wolframite-type MgO4W (P2/c, No. 13), +1% (001) biaxial strain by r2SCAN (remark: doubtful) → hole eff. mass (directional harmonic avg.) 2.536 m0
N5SiZr4 (R-3m, No. 166), external pressure of 6 GPa by PBEsol → density of electronic states g(E) within roughly 0.2 eV on either side of the Fermi level 0.333 states/eV per atom
Ba2CrNbO6 (Fm-3m), +0.8% uniaxial strain along [111] by r2SCAN+rVV10 (remark: not the ground state) → magnetic moment per atom 0.3 μB per atom
NiSbSn (R-3m, No. 166) by r2SCAN → density of electronic states g(E) within roughly 0.2 eV on either side of the Fermi level 0.475 states/eV per atom
Mn4N (Pm-3m, No. 221), uniaxially strained by +0.8% along [111] by PBEsol (remark: doubtful) → atomic volume 10 A^3/atom [measured: unstrained Mn4N (Pm-3m): volume = 11.57 Å³/atom (diffraction)]
Ag7Mg (Fmmm, No. 69) by r2SCAN+SOC → ΔEf -0.1 eV/atom
AlAsHRb (P6_3mc, No. 186) by r2SCAN → bulk modulus B0 38 GPa
CoPt2Cu5 (I4/mmm), on the lattice of CoPt2Ni5 by PBEsol (remark: doubtful) → magnetic moment per atom 0.2 μB per atom
Na2LiSbS4 (C2) by r2SCAN (remark: doubtful: it includes the strain energy of another functional's geometry) → ΔEf -0.9 eV/atom
Ag2HgSiS4 (Pmn21), -3% biaxial strain in the (001) plane by evGW0@r2SCAN → strong-absorption onset (α = 10 μm⁻¹) 2.977 eV, reflectance at 589 nm 21.83 %, n at 589 nm 2.753, extinction coefficient at 589 nm 0.044, n at 193 nm 2.473, extinction coefficient at 193 nm 1.482
CsPZn (P-6m2, No. 187) by r2SCAN0+SOC → calculated minimum vertical band gap 2.354 eV
In3S6Sc (R32, No. 155), R32 atomic arrangement with 50% mixed pairs by r2SCAN → effective mass of electrons 0.19 m0
RuSi2Zr2 (Immm, No. 71) by PET-OMat-S (machine-learned potential) (remark: without LO-TO splitting) → highest optical phonon frequency at Γ 422 cm-1
rutile-type O2W by AM05 → calculated energy band gap 0.0 eV
BiP3Sc4 (Pm-3m, No. 221), in the Y4P3Bi lattice by r2SCAN → Hill-averaged shear modulus GH 35.79 GPa, E_Hill 82.61 GPa, elastic modulus C11 78.47 GPa, elastic modulus C12 20.44 GPa, elastic modulus C44 41.19 GPa, Poisson's ratio (Voigt–Reuss–Hill average) 0.154
Ni3In4Sn (P4mm) by r2SCAN → lattice parameter along the a axis 3.119 angstrom, c-axis length 14.94 angstrom, density 8.619 g/cm3, average nearest-neighbor distance ⟨dNN⟩ 2.760 angstrom